MnPd (P4/mmm, No. 123), under 12 GPa by HSE06 hybrid DFT (remark: not the ground state) => mean atomic volume 14 A^3/atom [measured: MnPd (P4/mmm) at ambient pressure: volume 14.84 Å³/atom (diffraction)]
ordered In$_{0.6}$Ga$_{0.4}$As (C2, No. 5), under biaxial strain of +1.2% in the (100) plane by r2SCAN meta-GGA => strain energy 2.321 meV per atom, mean in-plane stress (negative in compression) 1.210 GPa
MnFe$_{3}$PtNi$_{3}$ (P-4m2, No. 115) by DFT (PBEsol) => mean atomic volume 11 A^3/atom
AlCoNiCu (Pmmm, No. 47) by DFT (PBEsol) => calculated density 7.772 g/cm³, ⟨d$_{NN}$⟩ 2.449 Å, lattice parameter a 3.160 Å, cell length b 3.743 Å, lattice parameter c 3.761 Å, mean distance between the aluminum site and the 12 closest atoms 2.519 Å
ZnCdGe2P3As (P1) by MACE-MPA-0 (machine-learned potential) => Hill-averaged shear modulus G$_{H}$ 26.34 GPa, polycrystalline Young's modulus (Hill) 69.97 GPa, isotropic Poisson ratio (VRH) 0.328, polycrystalline longitudinal sound velocity 4.777 km/s, transverse elastic wave velocity in the polycrystal 2.415 km/s, Debye temperature Θ$_{D}$ from the average sound velocity 285.3 K
Hf$_{2}$ZrSnS$_{8}$ (P1, No. 1) by GW (G0W0@r2SCAN) => theoretical VBM–CBM gap 1.6 eV
TiBr$_{2}$Cl (Amm2, No. 38) by PBEsol+DMFT => maximum dynamically screened moment of a d shell in the paramagnetic state 0.535 Bohr magnetons, largest equal-time local magnetic moment of any d shell 1.437 Bohr magnetons, quasiparticle mass renormalisation 1.644
Ga$_{4}$AlAsBi$_{4}$ (Imm2, No. 44), in the Ga$_{4}$AlAsSb$_{4}$ lattice by DFT (PBEsol) => DOS within ~0.2 eV of E$_{F}$ 0.061 states/eV per atom
Cs2GeF6 (Fm-3m) by HSE06@PBE => theoretical VBM–CBM gap 8.6 eV
Mn$_{4}$CuTe$_{8}$ (F-43m, No. 216) by DFT-LDA (remark: doubtful: it includes the strain energy of another functional's geometry) => formation energy per atom 0.0 eV per atom
MgBi$_{4}$O$_{8}$ (P-1, No. 2) by r2SCAN meta-GGA => directionally averaged hole effective mass (harmonic mean) 1.232 mₑ, median of the optical transition energies 5.321 eV
CH$_{4}$N$_{2}$O (P2$_{1}$/c, No. 14) by rVV10 => mean atomic volume 9 A^3/atom
VNiGe (P4/nmm, No. 129) by MACE-MPA-0 (machine-learned potential) => Hill-averaged shear modulus G$_{H}$ 38.60 GPa, polycrystalline Young's modulus (Hill) 107.3 GPa, elastic modulus C$_{11}$ 194.3 GPa, elastic modulus C$_{12}$ 141.1 GPa, elastic modulus C$_{13}$ 140.9 GPa, elastic modulus C$_{33}$ 231.6 GPa
MgZn$_{2}$ (C2/c, No. 15), (001) biaxial strain, ε$_{∥}$ = +1.5%, ε$_{⊥}$ = 0 by r2SCAN meta-GGA => ⟨d$_{NN}$⟩ 2.729 Å, minimum first-shell distance around Zn 2.688 Å, d$_{max}$ from Zn to its first coordination shell 3.188 Å
Ba2AgSbO6 (I4/m), +2.4% uniaxial strain along [001], other dimensions held by r2SCAN meta-GGA => strain energy 3.051 meV per atom, σ (uniaxial, tension positive) 2.731 GPa
Mn2Sn (P-62m), on the lattice of Mn2Ge by DFT (PBEsol) => ⟨d$_{NN}$⟩ 2.447 Å, mean distance between the tin site and the 9 closest atoms 2.492 Å
SrPt$_{4}$Sb$_{6}$ (C2/c, No. 15) by r2SCAN meta-GGA => mean distance between the antimony site and the 4 closest atoms 2.698 Å
PtIn2GeO6 (R3), +1.2% uniaxial strain along [0001] by DFT-LDA => mean atomic volume 12 A^3/atom
Zr$_{2}$CrN (P6$_{3}$/mmc, No. 194) by DFT (PBEsol) (remark: not the ground state) => total magnetic moment per atom 0.5 Bohr magnetons per atom
rubidium dibromoiodide (R-3m, No. 166), -1.2% [0001] uniaxial strain by MS1 => theoretical VBM–CBM gap 2.5 eV
C$_{4}$OS$_{5}$ (Pc, No. 7), under 8 GPa by HSE12s => theoretical lowest direct bandgap 1.934 eV, directionally averaged hole effective mass (harmonic mean) 1.113 mₑ
Cu$_{2}$HfSSe$_{2}$ (C2/m, No. 12), +2.4% uniaxial deformation along [010], cell otherwise fixed by DFT (PBEsol) => strain energy 3.951 meV per atom, σ (uniaxial, tension positive) 2.817 GPa
aluminum silver molybdenum oxide (AlAgMo₂O₈) (P3̄m1, trigonal), in the unit cell of ScAgMo₂O₈ by HSE06+BSE => E$_{B}$ of the lowest-lying direct exciton 2.061 eV, lowest bright exciton energy 3.519 eV, n(589 nm) with excitonic effects 1.964
VW3O8 (Immm), -3.6% uniaxial strain along [001] by r2SCAN meta-GGA => mean atomic volume 11 A^3/atom